Computed values

monoclinic WO3 in P21/c by GGA-PBEsol => volume 13.6 Å3/atom [measured: WO3 (P4/nmm): volume = 13.83 Å³/atom (diffraction)]
Co2Cu3Pt3 in Pm, on the lattice of Co2Cu3Ni3 by r²SCAN => net spin moment 0.54 μB/atom
tetragonal Cs3NbO8 in I-42m by MACE-MPA-0 (machine-learned potential) => bulk elastic modulus 31 GPa
monoclinic La4SeS3O4 in Cm by PBEsol+D3(BJ) => theoretical band gap Eg 1.08 eV
orthorhombic MoOs3 in Pmmn, +1.5% (100) biaxial strain, out-of-plane dimension fixed by HSE12s => theoretical band gap Eg 0.00 eV
hexagonal SiP2O7 in P63/m, under biaxial strain of +1% in the (0001) plane by GGA-PBEsol => static dielectric constant κ 6.0
PdAg6 in R-3m, at 10 GPa by OFR2 => density of states within about 0.2 eV of the Fermi energy 0.260 states/eV per atom
CaAsP2 in P-1 by GW (G₀W₀@r2SCAN) => theoretical Eg (direct) 1.585 eV